DFT results

At the DFT-LDA level, the (001) surface of Rh [Fm-3m] (17.0 Å film) shows a density of states within about 0.2 eV of the Fermi energy of 1.421 states/eV per atom. According to GGA-PBEsol, the Li_Cu defect in tetragonal Zr₂CuTe₄ [I4₁/amd, #141] (1 in 4) has a density of states within about 0.4 eV of the Fermi energy of 0.473 states/eV per atom. At the PBE0-1/3 level, trigonal Zr₉Si₁₅GeC₂₃ [P31m, #157] shows a calculated widest DOS gap near the Fermi level E_F of 2.097 eV and a calculated gap between the highest occupied and lowest unoccupied levels of 2.097 eV. At the SOGGA level, a neutral Si vacancy (site 8 of 8) in SnSi8C [P1] (30-atom cell, from the pure elements) (remark: doubtful: it includes the strain energy of another functional's geometry) shows a formation enthalpy of 3.45 eV. According to r²SCAN, P substituting for S (site 4 of 10) in Hf2Zr2NbS10 [P3m1] (1 in 30) has a density of states within about 0.4 eV of the Fermi energy of 0.271 states/eV per atom. According to r²SCAN, the (010) surface of RbSr2TaO5 [Immm] (6.2 Å film) has a CBM depth below vacuum of 2.13 eV. At the r²SCAN level, the neutral V_Y defect (site 3 of 3) in monoclinic ordered Y₃Ta₀.₅Nb₀.₅O₇ [C2/m, #12] (44-atom cell, from the pure elements) shows a formation enthalpy of 14.00 eV. According to r2SCAN+SOC, the orthorhombic ordered Ba₀.₅Sr₀.₅Au₂ (100) surface [Immm, #71] (9.5 Å film) (remark: doubtful: it includes the strain energy of another functional's geometry) has a γ_surf of 0.78 J/m². At the SG4 level, triclinic Ir₈SiO₁₅ [P1, #1] (middle pair) (remark: doubtful: it includes the strain energy of another functional's geometry) shows a defect–defect interaction energy (negative if attractive) of -0.575 eV. According to r²SCAN, the neutral Vac_V defect in cubic KVCl₆ [F-43m, #216] (32-atom cell) has an average outward displacement of the defect's nearest neighbors of -0.085 Å and a maximum atomic displacement in the host lattice of 1.829 Å. At the r²SCAN level, tetragonal dizirconium silicide (Zr₂Si) [I4/mcm, #140] shows a lattice parameter a of 6.630 Å and a c lattice constant of 5.296 Å. In the lab, it shows a = 6.604, c = 5.314 Å (powder, Debye-Scherrer X-ray diffraction). At the r²SCAN level, the monoclinic WSb₂S (010) surface [C2/m, #12] (6.4 Å film) shows a γ_surf of 0.89 J/m².